DFT results

Q: What does PBE+D3 give for perovskite SmScO<sub>3</sub>?
A: The bulk modulus is 169 GPa.

Task: estimate the BEEF-vdW result for thenardite-type Cd<sub>2</sub>SiO<sub>4</sub>.
Answer: bulk modulus 106 GPa
Experiment gives it a bulk modulus of 119.2 GPa (single crystal, 298 K, single-crystal X-ray diffraction in a diamond-anvil cell to 9.51 GPa).

Q: What does PBEsol, Reuss's bound at 300 K, on the crystal relaxed again in that give for scheelite-type BaWO4 (space group I41/a)?
A: The bulk modulus is 59 GPa.
In the lab, it shows a bulk modulus of 52 GPa (scheelite, 300 K, powder x-ray diffraction under pressure).

Task: estimate the GGA-PBEsol result for Ca2MgSi2O7 (space group P-421m).
Answer: bulk modulus 91 GPa
In experiments on it, the bulk modulus is 99 GPa (powder, synchrotron X-ray diffraction below about 1.7 GPa).

Q: What does HSEsol give for PbHfO<sub>3</sub> (space group Pbam)?
A: The bulk modulus is 142 GPa.
As measured, it has a bulk modulus of 142 GPa (orthorhombic perovskite).

Q: What does r²SCAN give for monoclinic NaNiO<sub>2</sub>?
A: The bulk modulus is 131 GPa.
In the lab, it shows a bulk modulus of 119.6 GPa (monoclinic Jahn-Teller distorted layered, 290 K, high-pressure neutron powder diffraction).

Q: What does vdW-DF3-opt2, Reuss's bound, as under hydrostatic pressure give for calcite-type manganese carbonate?
A: The bulk modulus is 102 GPa.
In the lab, it shows a bulk modulus of 107 GPa (calcite structure, powder, 300 K, high-pressure energy-dispersive XRD).

Q: What does PBE+D3 give for Cs<sub>2</sub>AgBiCl<sub>6</sub> double perovskite (space group Fm-3m)?
A: The bulk modulus is 27 GPa.

Task: estimate the vdW-DF-cx result for RuO2 (space group Pa-3).
Answer: bulk modulus 307 GPa
Experiment gives it a bulk modulus of 399 GPa (cubic Pa-3).

Q: What does rVV10 give for rock-salt ZrN?
A: The bulk modulus is 241 GPa.
In experiments on ZrN (Fm-3m), the bulk modulus is 248 GPa.

Q: What does revTPSS give for monticellite (CaMgSiO<sub>4</sub>) (space group Pnma)?
A: The bulk modulus is 104 GPa.
In experiments on it, the bulk modulus is 113 GPa (monticellite, single crystal, pressure derivative assumed 4, static compression XRD).

Q: What does PET-OMAD, Reuss's bound at 300 K, on a structure that the potential relaxed and DFT didn't give for BeAl<sub>2</sub>O<sub>4</sub> (space group Pnma)?
A: The bulk modulus is 208 GPa.
When it is measured, the bulk modulus is 242 GPa (olivine, single crystal, 300 K, isothermal, K' fixed at 4, natural sample, high-pressure X-ray diffraction).

Q: What does r²SCAN+D3 give for K<sub>2</sub>Hg(CN)<sub>4</sub> (space group Fd-3m)?
A: The bulk modulus is 18 GPa.

Task: estimate the optB88-vdW result for spinel CdCr<sub>2</sub>Se<sub>4</sub>.
Answer: bulk modulus 69 GPa
Experiment gives CdCr2Se4 (Fd-3m) a bulk modulus of 81 GPa (powder, 300 K, synchrotron XRD in helium).

Q: What does PBE+D3 give for wurtzite CdS?
A: The bulk modulus is 59 GPa.
As measured, it has a bulk modulus of 62 GPa.

Q: What does PBE0 give for rock-salt TiC (space group Fm-3m)?
A: The bulk modulus is 279 GPa.
In the lab, TiC (Fm-3m) shows a bulk modulus of 242.2 GPa (rock-salt).